DFT results

PBEsol predicts that ScCu2GaO4 (space group No. 164) (remark: doubtful) has a m_h* (harmonic average over directions) of 1.333 m₀.
PBE gives Rb4CuPBr3 (space group No. 187) (under 1 GPa pressure) a DOS within ~0.2 eV of E_F of 0.228 states/eV per atom and a maximum local spin moment of 0.023 μ_B.
r²SCAN predicts that berlinite (AlPO4) (-2.4% isotropic strain within the (11-20) plane) has a length of lattice vector a of 4.875 angstrom, a unit-cell edge length c of 10.70 angstrom, a ρ_calc of 2.711 g/cm3, a smallest first-neighbour distance of aluminum of 1.731 angstrom and a longest Al bond length in the first coordination shell of 1.742 angstrom. Experimentally, unstrained AlPO4 (berlinite (α-quartz type), P3121) has a density of 2.618 g/cm³ (298 K, X-ray diffraction). Experimentally, unstrained AlPO4 (berlinite, P3121) has a = 4.942 Å (298 K, X-ray diffraction).
r²SCAN gives ordered Hf0.5Zr0.5O2 (space group No. 65) (remark: doubtful: it includes the strain energy of another functional's geometry) a formation energy from the elements of -3.7 eV/atom.
r²SCAN predicts that HfCo2 (space group No. 227) (under 6 GPa pressure) has a calculated band-gap energy of 0.0 eV.
LDA gives GaAl2P3 (space group No. 119) (+2% isotropic strain within the (100) plane) (remark: doubtful) an average electron effective mass of 0.34 m₀.
PBE0 gives SnPbI4 (space group P2/m) a calculated band-gap energy of 3.3 eV.
PBEsol gives FeTeSe (space group No. 31) (uniaxial strain ε = +1.5% along [010]) (remark: doubtful: the gap is so narrow that the bands may be crossed or inverted) a calculated band-gap energy of 0.1 eV.
PBE gives Fe4Ni2Ge5 (space group No. 12) a maximum local spin moment of 2.070 μ_B.
PBEsol predicts that Mo3ZrNb2N6 (space group No. 156) has a DOS within ~0.4 eV of E_F of 0.552 states/eV per atom.
PET-OMat-S (machine-learned potential) gives TiReS3Se (space group P3m1) (remark: doubtful: it includes the strain energy of another functional's geometry) a formation energy from the elements of -0.7 eV/atom.
PBEsol predicts that LuScO3 (space group P3m1) has a calculated band-gap energy of 3.6 eV.
BLYP gives wurtzite InSb (space group P63mc) (remark: without LO-TO splitting) a maximum zone-center phonon frequency (no LO-TO splitting) of 154 1/cm. Measurements on InSb (zinc blende, F-43m) find a highest zone-centre phonon of 180 cm⁻¹ (Raman spectroscopy).
PET-MAD-S 1.6 (machine-learned potential) predicts that Li2SrTa2Se7 (space group I4/mmm) has an average volume per atom of 23 Å3/atom.
GFN1-xTB (tight binding) predicts that GeSi9 (space group R3m) (+3% biaxial strain in the (0001) plane) has an average volume per atom of 23 Å3/atom.
r2SCAN+rVV10 gives ordered EuS0.5Se0.5 (space group No. 166) (remark: doubtful) a DOS within ~0.2 eV of E_F of 0.562 states/eV per atom and a degree of spin polarisation around E_F of 85.34 %.
PBEsol gives a sheet of ScAsSe2Te (using the ScSbSe2Te cell parameters) (remark: doubtful) a calculated band-gap energy of 0.3 eV.
HSE06 predicts that YNbO4 (space group No. 115) has a calculated band-gap energy of 3.2 eV. Experiment gives YNbO4 (C2/c) an optical gap of 4.1 eV (absorbance spectrum).
r²SCAN gives PtPdSi2 (space group No. 6) an average distance from the Pd site to its 10 nearest neighbors of 2.672 angstrom.
r²SCAN predicts that MoGe2 (space group Pnma) (+3% uniaxial strain along [001]) has a longest Ge bond length in the first coordination shell of 3.103 angstrom and a mean transverse strain ε_trans of -0.655 %.
AM05 predicts that Sr2ZrHfO6 (space group No. 38) (under 6 GPa pressure) has an average volume per atom of 14 Å3/atom.
r²SCAN gives Zr2InC MAX phase (space group No. 194) (+1.5% isotropic strain within the (0001) plane) an average volume per atom of 19 Å3/atom.
PET-MAD-S 1.6 (machine-learned potential) predicts that HfMoN2 (space group No. 187) (+1% isotropic strain within the (0001) plane) has a total energy per atom referenced to zero strain of 3.584 meV/atom and a mean in-plane stress σ_∥ (positive = tensile) of 5.361 GPa.
PBE gives NbMnB2 (space group No. 38) (opposite spins on successive (100) layers) an average volume per atom of 10 Å3/atom.